We ran DFT-HSE06 on Anh-B (Mg₁₄Si₅O₂₄) ((001) biaxial strain, ε = -1%) and found that its unit-cell edge length a is 9.956 Å, its b lattice parameter is 14.04 Å, its cell length c is 5.903 Å, its density is 3.479 g/cc, its average nearest-neighbor distance is 1.811 Å and its d_min(Mg–first shell) is 1.967 Å. Experimentally, Mg14Si5O24 (Pbam) has a = 10.048, b = 14.178, c = 5.868 Å (diffraction, on the paper's own axes). Experimentally, unstrained Mg14Si5O24 (anhydrous B, Pbam) has a density of 3.435 g/cm³ (from X-ray cell).

When ZnSnO₂ (Pmmn, no. 59) is calculated with DFT-r2SCAN, the formation energy from the elements is -1.2 eV atom⁻¹.

We ran DFT-r2SCAN on PdCuO2 (R-3m) and found that its calculated band gap is 0.0 eV.

When RbNaSc₂S₄ (P6̄m2, no. 187) is calculated with DFT-HSE06, the average volume per atom is 22 Å^3/atom.

We ran DFT-r2SCAN on La₅AgS₈ (I4̄, no. 82) ((100) biaxial strain, ε = +0.8%) and found that its strain energy is 0.967 meV/atom and its mean biaxial stress (tension positive) is 0.884 GPa.

We ran DFT-r2SCAN on Cr₃Mg₄Al₄ (Cm, no. 8) and found that its formation energy from the elements is 0.0 eV atom⁻¹.

When rocksalt yttrium monoselenide is calculated with GW (G0W0@PBE), the DOS near E_F (about ±0.2 eV) is 0.493 states/eV per atom and the mean carrier speed at the Fermi energy is 8.621 10⁵ m/s.

When xenon (Xe) (Fm3̄m, no. 225) is calculated with HSE06+BSE, the exciton binding energy (lowest direct state) is 1.591 eV, the energy of the first bright exciton is 5.792 eV, the E_onset (α = 10 μm⁻¹) is 5.564 eV, the optical reflectance for 589 nm light is 5.373 % and the refractive index at a wavelength of 589 nm is 1.603. As measured, Xe (solid, Fm-3m) has an exciton binding energy of 1 eV (Γ(3/2) exciton series, VUV absorption exciton series) and a refractive index of 1.49 (40 K).

We ran r2SCAN+rVV10 on Sn₂TiS₆ (P3̄1m, no. 162) and found that its density is 3.985 g/cc, its average nearest-neighbor distance is 2.491 Å, its unit-cell edge length a is 6.246 Å, its cell length c is 5.890 Å and its average of the 6 shortest interatomic distances from the Sn site is 2.559 Å.

We ran MS1 on IrCoAl2 (P4/mmm) (+1% biaxial strain in the (001) plane) and found that its calculated band gap is 0.0 eV.

When HfTi2N (Cmmm) is calculated with DFT (LDA) (remark: doubtful: it includes the strain energy of another functional's geometry), the formation energy from the elements is -1.2 eV atom⁻¹.

When ZrSnSi₂O₈ (I4̄, no. 82) ((001) biaxial strain, ε = +1.5%) is calculated with HSE06+BSE, the exciton binding energy (lowest direct state) is 0.626 eV, the energy of the first bright exciton is 3.997 eV, the E_onset (α = 10 μm⁻¹) is 3.910 eV, the optical reflectance for 589 nm light is 12.31 % and the refractive index at a wavelength of 589 nm is 2.081.

We ran DFT-PBEsol on Rh₂NiCuAl₄ (Amm2, no. 38) (under 20 GPa) and found that its DOS near E_F (about ±0.2 eV) is 0.349 states/eV per atom.

When Mo₃Rh (Pm3̄n, no. 223) is calculated with DFT-PBEsol, the DOS near E_F (about ±0.2 eV) is 1.249 states/eV per atom.

We ran r2SCAN+D3(BJ) on NbW3Se7Te (P3m1) (+1.5% uniaxial strain along [1-100]) and found that its unit-cell edge length a is 3.390 Å, its cell length c is 26.33 Å, its density is 8.480 g/cc, its average nearest-neighbor distance is 2.561 Å, its d_min(Nb–first shell) is 2.554 Å and its distance from niobium to the furthest atom in its first coordination sphere is 2.775 Å.

We ran DFT-r2SCAN on BaLaMnRuO₆ (I4̄, no. 82) and found that its average volume per atom is 13 Å^3/atom.

When TiPtPb (F4̄3m, no. 216) is calculated with DFT-r2SCAN, the average volume per atom is 21 Å^3/atom.

We ran DFT-PBEsol on cobalt (Co) (Pm3̄n, no. 223) and found that its bulk modulus B_0 is 234 GPa. Experiment gives Co (P63/mmc) a bulk modulus of 191 GPa.

When HfSn2PtSe8 (P2/m) is calculated with SCAN, the calculated minimum direct band gap is 0.656 eV.

When Pb2MnWO6 (P21/c) is calculated with PBEsol+DMFT (remark: not the ground state), the calculated band gap is 2.3 eV.

When cadmium sulphide (CdS) (P3m1, no. 156) is calculated with DFT (LDA), the calculated minimum direct band gap is 1.021 eV. In the lab, CdS (hexagonal, P63mc) shows a band gap of 2.42 eV.

We ran DFT-PBEsol on AgSbF4 (Pmn21) and found that its calculated band gap is 2.3 eV.

We ran DFT-r2SCAN on lutetium(III) sulfide (Lu₂S₃) (R3̄m, no. 166) and found that its hole effective mass (harmonic mean over directions) is 0.781 m0 and its 50th-percentile optical transition energy is 6.166 eV.

When Ta₂TiWCo₈ (P4̄m2, no. 115) (under 4 GPa) is calculated with PBEsol+DMFT, the max. long-lived d moment (PM state) is 0.307 Bohr magnetons, the largest unscreened (instantaneous) d-shell local moment is 1.614 Bohr magnetons and the quasiparticle mass enhancement is 1.425.

We ran DFT-HSE06 on Y₄SnPTe₂ (Imma, no. 74) (C2/m chemical order, 62% hetero-pairs) and found that its calculated band gap is 0.0 eV.

We ran DFT-HSE06 on Zn₄O₃S (I4̄2m, no. 121) and found that its calculated minimum direct band gap is 2.305 eV.

When Ni₂Co₃RuSi₄ (Fmm2, no. 42) is calculated with DFT-r2SCAN, the density is 7.048 g/cc, the average nearest-neighbor distance is 2.290 Å, the unit-cell edge length a is 7.421 Å, the b lattice parameter is 9.982 Å and the cell length c is 12.92 Å.

When IrNi5 (P-62m) is calculated with DFT-r2SCAN, the average volume per atom is 11 Å^3/atom.

When AgGaSTe (R3m, no. 160) is calculated with rev-vdW-DF2, the softest optical mode frequency at q = 0 (negative if unstable) is -45.22 cm-1.

When PbSi4C4Sn (Cm) is calculated with DFT (LDA), the DOS near E_F (about ±0.2 eV) is 0.145 states/eV per atom.

We ran DFT-r2SCAN on PbSn₄MgSe₆ (P2/m, no. 10) and found that its density is 6.106 g/cc, its average nearest-neighbor distance is 2.898 Å, its unit-cell edge length a is 7.374 Å, its b lattice parameter is 4.224 Å, its cell length c is 10.30 Å and its lattice parameter β (conventional cell) is 90.41 deg.

When PtAuPb2 (R-3m) is calculated with RPA@r2SCAN, the formation energy from the elements is 0.0 eV atom⁻¹.